Computed values

formula, symmetry, case, measured, functional, magnetization M [μB/atom]
Co₃Ga₂Ge, "Cmmm, No. 65", spins ferromagnetic, -, r²SCAN, 0.31
cubic perovskite strontium ferrate(IV), -, +2% biaxial strain in the (111) plane, "unstrained SrFeO3 (Pm-3m): saturation moment per atom = 0.7 μB (in a saturating field, 4 K, pulsed-field magnetization along [111])", r²SCAN, 0.79
Al₂CoCuPt₂Ta₂, "P4̄m2, No. 115", -, -, GGA-PBEsol, 0.11
C₆FeMnN₆Rb₂, "Fm3̄m, No. 225", +0.5% uniaxial strain along [111], -, AM05, 0.06
NbCoPtAl, F-43m, -, -, r²SCAN, 0.46
Ni₄Pd₃, "I4/mmm, No. 139", on the lattice of Ni4Ag3, -, HSE, 0.67
FeNiPt₂, "P4/mmm, No. 123", -, -, GGA-PBEsol, 1.17
CoFeZn₂Zr₈, "I4/mmm, No. 139", -, -, LDA, 0.08